formula  space group  method  remark  result  measured
B1 HfC  -  DFT (PBE)  without LO-TO splitting  highest zone-center phonon frequency 425 cm-1  -
B2AsN  P-4m2  HSEsol  -  calculated band gap 0.56 eV  -
CaRu2P2  I4/mmm  DFT (PBE)  -  volume 16.3 Å³/atom  -
zinc-blende GaP  -  DFT-LDA  -  volume 19.7 Å³/atom  volume 20.24 Å³/atom (diffraction)